hexagonal InMnNb (P6$_{3}$/mmc) | PBEsol+DMFT | max. long-lived d moment (PM state) 2.621 Bohr magnetons | maximum instantaneous local moment of a d shell 3.058 Bohr magnetons
BeAg2GeS4 (I-4) | PET-OMat-S (machine-learned potential) | volume 20.2 Å^3/atom
rhombohedral Ru$_{2}$Sb$_{3}$ (R$\bar{3}$c), at the lattice parameters of Fe$_{2}$Sb$_{3}$ | HSE12 | near-Fermi-level density of states (DOS, window half-width ≈ 0.2 eV) 0.432 states/eV per atom
hexagonal Al$_{3}$NiCuIrY$_{3}$ (P$\bar{6}$2m) | GGA-PBEsol | volume 18.5 Å^3/atom
K2MnS2 (Ibam), +1.5% uniaxial strain along [100], other dimensions held | GGA-PBEsol | hole effective mass (harmonic mean over directions) 0.938 m0 | maximum atom-resolved spin moment 4.063 Bohr magnetons | ΔE vs. the undeformed cell 0.305 meV atom⁻¹ | uniaxial stress (+ tensile, − compressive) 0.544 GPa [measured: unstrained K2MnS2 (orthorhombic K2MnS2 type, Ibam): ordered moment 2.279 μB (single crystal, for Mn, 4 K, single-crystal neutron diffraction)]
tetragonal Au$_{4}$LuYO$_{8}$ (I$\bar{4}$), at the lattice parameters of YLuCu$_{4}$O$_{8}$ | r²SCAN | near-Fermi-level density of states (DOS, window half-width ≈ 0.4 eV) 0.501 states/eV per atom
Pt2Mo-type Ni$_{2}$V (Immm), ε$_{biax}$ = +1.2% in the (001) plane | MEAM (force field) (remark: doubtful: it relaxed to a cell whose proportions differ from the given one's by over 8%) | ΔE vs. the undeformed cell 3.993 meV atom⁻¹ | mean in-plane stress σ$_{∥}$ (positive = tensile) 4.328 GPa
trigonal ordered HfS$_{1.5}$Te$_{0.5}$ (P3m1) | rev-vdW-DF2 | near-Fermi-level density of states (DOS, window half-width ≈ 0.2 eV) 0.248 states/eV per atom
Al6Si5 (R-3c) | PET-OMAD-S (machine-learned potential) | volume 19.0 Å^3/atom
monoclinic ordered Mg$_{0.25}$Cd$_{0.25}$Zn$_{0.5}$Se$_{0.5}$S$_{0.5}$ (Cm) | GGA-PBEsol | mean Cd-site bond distance (CN = 4) 2.556 Å
tetragonal Pt$_{4}$FeMn$_{3}$ (P4/mmm) | GGA-PBEsol (remark: not the ground state) | magnetization M 1.98 Bohr magnetons per atom
trigonal Nb$_{2}$Ta$_{6}$Hf (P$\bar{3}$m1) | SCAN | theoretical electronic band gap 0.00 eV
Mg2Y3Ga (P-3m1) | mBEEF | near-Fermi-level density of states (DOS, window half-width ≈ 0.2 eV) 0.787 states/eV per atom
tetragonal Co$_{2}$YAs$_{2}$ (I4/mmm) | WC | volume 15.4 Å^3/atom
monoclinic V$_{2}$MgP$_{2}$O$_{10}$ (C2/m), +1% strain applied along the [010] axis | GGA-PBEsol | magnetization M 0.13 Bohr magnetons per atom
tetragonal Ag$_{2}$PtSc (P4/mmm) | HSE | lowest optical phonon frequency at Γ (imaginary shown as negative) 76.06 cm-1